Computed values

At the PBE level, Nd2NiO4 [I4/mmm] (remark: not the ground state) shows a formation enthalpy of -2.5 eV atom⁻¹.
At the MACE-MPA-0 (machine-learned potential) level, Ga3NPAs [Cm] shows a frequency of the lowest Γ-point optical mode (negative values denote imaginary frequencies) of 63.55 cm-1.
According to LDA, spinel V2AlO4 [Fd-3m] (+2.25% shear strain between [110] and [001]) has a density of electronic states g(E) within roughly 0.4 eV on either side of the Fermi level of 0.599 states/eV per atom, a strain energy E_s of 1.158 meV atom⁻¹ and a shear component of the stress tensor of 1.728 GPa.
At the LDA level, CoNi3GeSi3 [Pm] (+1.2% biaxial strain in the (001) plane) shows an atomic volume of 12 A^3/atom.
At the r2SCAN+D3(BJ)-ATM level, NaMgBO3 [C2/c] shows a formation enthalpy of -2.7 eV atom⁻¹.
At the PBEsol level, BST50 [P4mm] (+0.8% uniaxial strain along [110]) (remark: doubtful) shows a hole effective mass m_h* harmonically averaged over directions of 1.156 m₀.
According to PBEsol, Au3Sn [Pm-3m] has a crystal density of 15.91 g/cm3, a ⟨d_NN⟩ of 2.970 Å, a unit-cell parameter a of 4.200 Å and a mean distance between the tin site and the 12 closest atoms of 2.970 Å.
At the LDA level, germanium shows an atomic volume of 22 A^3/atom. In experiments on it, the volume is 22.64 Å³/atom (298 K, diffraction).
According to LAK, RhRu2Al3 [P-3m1] has an atomic volume of 14 A^3/atom.
According to PBEsol, In7AlN6Sb2 [Pm] has a density of electronic states g(E) within roughly 0.4 eV on either side of the Fermi level of 0.158 states/eV per atom.
At the PET-OMat-S (machine-learned potential) level, Sr2MgWO6 [I4/m] (+1% biaxial strain in the (001) plane) shows a frequency of the lowest Γ-point optical mode (negative values denote imaginary frequencies) of -47.20 cm-1.
At the r2SCAN+D3(BJ) level, LiNbNCl [P-6m2] (+1.6% biaxial strain in the (0001) plane) shows an atomic volume of 13 A^3/atom.
At the LDA level, RuFeTe4 [P2/m] (-1% uniaxial strain along [010]) (remark: without LO-TO splitting) shows a highest Γ-point phonon frequency of 279 cm-1.
According to PBEsol, Zr2CrN [P63/mmc] has a crystal density of 6.812 g/cm3, a ⟨d_NN⟩ of 2.403 Å, a unit-cell parameter a of 3.158 Å, a lattice parameter c of 14.02 Å and a mean distance between the chromium site and the 12 closest atoms of 2.997 Å.
At the Stillinger-Weber (force field) level, HgZnSe2 [P3m1] (on the lattice of HgZnS2) shows a frequency of the lowest Γ-point optical mode (negative values denote imaginary frequencies) of 75.52 cm-1.
According to WC+SOC, NaGe3 [Pm-3m] (remark: doubtful: the k-mesh, or the interpolation on it, may be too coarse) has a density of electronic states g(E) within roughly 0.2 eV on either side of the Fermi level of 0.378 states/eV per atom.
According to PBEsol, SrHfNi4Si4 [C2/m] has an atomic volume of 14 A^3/atom.
At the PBE level, Cd2SeTe [P-3m1] shows an atomic volume of 26 A^3/atom.
At the vdW-DF level, ScAl3O6 [R3] shows a computed smallest direct gap of 5.086 eV.
At the rigid-ion Morse (force field) level, SnZr2O6 [C2] (remark: doubtful) shows an atomic volume of 27 A^3/atom.
At the PBEsol level, TiSi3O8 [Cmmm] shows an atomic volume of 8 A^3/atom.
According to PBE+D3(BJ), GeSi4C4Sn [Imm2] has a density of electronic states g(E) within roughly 0.2 eV on either side of the Fermi level of 0.094 states/eV per atom.
At the SCAN level, LiAc4HgGe2 [R-3m] shows a density of electronic states g(E) within roughly 0.2 eV on either side of the Fermi level of 0.853 states/eV per atom.
At the rev-vdW-DF2 level, hexagonal Ge2Sb2Te5 [P-3m1] (-2% uniaxial strain along [11-20]) shows a unit-cell parameter a of 4.266 Å, a lattice parameter c of 17.27 Å, a crystal density of 6.339 g/cm3, a ⟨d_NN⟩ of 2.986 Å, a minimum first-shell distance around Te of 2.970 Å and a maximum distance from Te to its first-shell neighbors of 3.190 Å. Experiment gives unstrained Ge2Sb2Te5 (hexagonal, P-3m1) a = 4.225, c = 17.239 Å. Experiment gives unstrained Ge2Sb2Te5 (trigonal, P-3m1) a density of 6.441 g/cm³ (X-ray density).
At the PBE level, Nb3AlC2 [P63/mmc] shows a density of electronic states g(E) within roughly 0.4 eV on either side of the Fermi level of 0.299 states/eV per atom.
At the vdW-DF-cx level, InGaAlSb3 [Imm2] (+2% biaxial strain in the (100) plane) shows a computed band-gap energy of 0.0 eV.
At the PBEsol level, α-Ti3Au [Pm-3m] shows a DOS at E_F of 1.716 states/eV per atom, an isotropic shear modulus μ (Hill approximation) of 27.24 GPa, an E_VRH of 77.00 GPa, an elastic stiffness constant C11 of 180.8 GPa, an elastic stiffness constant C12 of 131.2 GPa and an elastic stiffness constant C44 of 29.04 GPa.
According to MACE-MPA-0 (machine-learned potential), β-Mg2P2O7 [C2/m] (+0.8% biaxial strain in the (001) plane) has a strain energy E_s of 0.792 meV atom⁻¹ and a mean in-plane stress σ_∥ (positive = tensile) of 1.426 GPa.
At the PBEsol level, Ca2LaRuO6 [R-3] (remark: not the ground state) shows a bulk modulus K of 128 GPa.
According to MACE-MPA-0 (machine-learned potential), VO2 [Fm-3m] (remark: without LO-TO splitting) has a highest Γ-point phonon frequency of 434 cm-1. As measured, VO2 (low-temperature phase, P21/c) has a highest zone-centre phonon of 710 cm⁻¹ (infrared-active, E perpendicular to a_m, infrared spectroscopy).
According to PBE, MgCd5S3Te3 [Pm] (+3.6% biaxial strain in the (001) plane) has a maximum distance from Mg to its first-shell neighbors of 2.943 Å and a relative change in the (001) interplanar spacing of -2.684 %.
According to SCAN, TaNiGa2 [I4/mmm] (on the lattice of TaNiAl2) has a computed band-gap energy of 0.0 eV.